DFT results

PBE predicts that Ni2MnGa (I4/mmm) has a formation energy of -0.3 eV per atom. In experiments on Ni2MnGa (Fm-3m), the formation enthalpy is -119 kJ/mol (give or take 0.04, by high-temperature direct reaction calorimetry).